First-principles data

Calculations on SnGaFeZr₆ (space group P-6) (-3% biaxial strain in the (0001) plane) with PBEsol yield a volume of 20 Å³/atom.
With HSE06, we obtain for Cd3GeTe4 (space group Pm-3m) (remark: without LO-TO splitting) a top zone-centre optical mode of 119 1/cm.
Calculations on C₁₈H₁₂ClN₃O₃ (space group P-1) with DSH yield a calculated direct gap E_g,dir of 4.136 eV.
With PBEsol, we obtain for In2CdTe2 (space group P21/m) a formation energy from the elements of -0.2 eV per atom.
Calculations on Al₄CaBaSe₄Te₄ (space group C222) (-0.75% uniaxial strain along [010]) with EV93 yield an effective mass of electrons of 0.46 m_e.
Calculations on Cu₂Pd₆B (space group Fm-3m) (+3% biaxial strain in the (001) plane) with LDA yield a N(E) within ~0.2 eV of E_F of 0.596 states/eV per atom.
Calculations on CuZn₃O (space group Pm-3m) with PET-OMat-S (machine-learned potential) yield a bulk modulus K of 90 GPa.
Calculations on Pb2NbN3 (space group C2/c) with PBEsol yield an effective mass of electrons of 0.64 m_e.
Calculations on Sn₃HfS₆Se₂ (space group P3m1) (-3% biaxial strain in the (10-10) plane) with HSE06+D3 yield a volume of 23 Å³/atom.
Calculations on SnSr₃Te₄ (space group Pmm2) with r²SCAN yield an effective mass of electrons of 0.46 m_e.
Calculations on Zn₂Be₂TeS₃ (space group Cm) with MACE-MPA-0 (machine-learned potential) yield a volume of 19 Å³/atom.
Calculations on InAl₄P₂Sb₃ (space group Imm2) (+1.5% uniaxial strain along [001]) with WC (remark: doubtful) yield an effective mass of electrons of 0.14 m_e.
With PET-OMAD-S+D3(BJ) (machine-learned potential), we obtain for Zn₂HgS₂Se (space group R3m) a shear modulus (VRH average) of 21.64 GPa, a VRH-averaged elastic modulus E of 58.74 GPa, an elastic stiffness c11 of 95.44 GPa, an elastic stiffness c12 of 51.51 GPa, an elastic stiffness c13 of 48.71 GPa and an elastic stiffness c33 of 134.7 GPa.
Calculations on AlRuKH₆ (space group P312) with TASK (remark: doubtful) yield a m_h* (harmonic average over directions) of 7.389 m_e.
With PBEsol, we obtain for SrSn2Se3 (space group Immm) a bulk modulus K of 52 GPa.
With r²SCAN, we obtain for LuRh2Ni (space group P4/mmm) a N(E) within ~0.2 eV of E_F of 1.119 states/eV per atom and a mean carrier speed at the Fermi energy of 3.306 10⁵ m/s.
Calculations on Cu₄Pd₄Mg (space group I4/mmm) with r²SCAN yield a N(E) within ~0.2 eV of E_F of 0.327 states/eV per atom.
Calculations on wurtzite ZnS (space group P6₃mc) (+3.6% shear strain between [1-100] and [11-20]) with DD-r²SCANH yield a calculated bandgap of 3.7 eV. In the lab, unstrained ZnS (2H, P63mc) shows a band gap of 3.91 eV (2 K, gap at Gamma).
With r²SCAN, we obtain for FeLaO₃ (space group P4/mbm) a volume of 12 Å³/atom. As measured, FeLaO3 (Pnma) has a volume of 12.14 Å³/atom (275 K, diffraction).
With r²SCAN, we obtain for Cu₂YBaSi₂ (space group P-3m1) (on the lattice of BaYCu2Ge2) a mean distance to the closest neighbouring atom of 2.747 Å and an average distance from the Si site to its 3 nearest neighbors of 2.513 Å.
With r²SCANh, we obtain for HfAu₂K₂Te₄ (space group C222) a calculated bandgap of 1.3 eV.
With PBEsol, we obtain for HgSr₃Sb₂O₉ (space group P-3m1) a N(E) within ~0.4 eV of E_F of 0.179 states/eV per atom.
Calculations on Lu6Zn4CdSi (space group Cmmm) with r²SCAN+SOC yield a N(E) within ~0.4 eV of E_F of 0.543 states/eV per atom.
With HSE06, we obtain for Au3Sn (space group Pmmn) a volume of 19 Å³/atom.
With r²SCAN, we obtain for Al₃Ga₂P₅ (space group R3m) (+3.6% uniaxial strain along [11-20]) a m_h* (harmonic average over directions) of 0.316 m_e, an E_strain of 10.87 meV per atom and a uniaxial normal stress (compression negative) of 4.725 GPa.
Calculations on GaPd₂Mg (space group Fm-3m) with MS1 yield a N(E) within ~0.2 eV of E_F of 0.390 states/eV per atom and a mean carrier speed at the Fermi energy of 8.728 10⁵ m/s.
With evGW0@r²SCAN, we obtain for SnAg₂SrS₃Se (space group P2₁) a calculated bandgap of 1.1 eV.
With HSE06, we obtain for Sc₂S₂Te (space group Immm) (-1.5% biaxial strain in the (001) plane) a volume of 25 Å³/atom.
With PBEsol, we obtain for BiSnAg₂In (space group C2/m) a bulk modulus K of 62 GPa.
Calculations on Sc2GeO5 (space group C2/c) (+2% uniaxial strain along [010], other dimensions held) with r²SCAN+rVV10 yield an effective mass of electrons of 0.77 m_e.
With HSE06, we obtain for CsB₃S₅ (space group P1) (-3% uniaxial strain along [100]) a volume of 24 Å³/atom.
With HSE06, we obtain for Ca2Zn5Al2 (space group P4/mmm) (on the lattice of Ca2Ag5Al2) a calculated bandgap of 0.0 eV.